[HSE06@PBE] GeBiSbTe₄, two-dimensional crystal: computed smallest direct gap = 1.314 eV
[rVV10] C₁₇H₂₂O₅S (P1): lattice constant a = 7.495 Å, lattice constant b = 8.141 Å, lattice constant c = 8.356 Å, density = 1.413 g/cm³, mean distance to the nearest neighbour = 1.161 Å, shortest distance from S to its first shell of neighbours = 1.845 Å [measured: a = 7.61, b = 8.278, c = 8.347 Å (single crystal, 100 K, single-crystal X-ray diffraction, on the paper's own axes)]
[DFT (PBEsol)] AuAgC₄P₄ (P2/c): mean electron effective mass = 0.61 electron masses
[DFT (PBEsol)] HfCr2TiN2 (Pm), +1.5% shear strain between [100] and [010]: computed band gap = 0.00 eV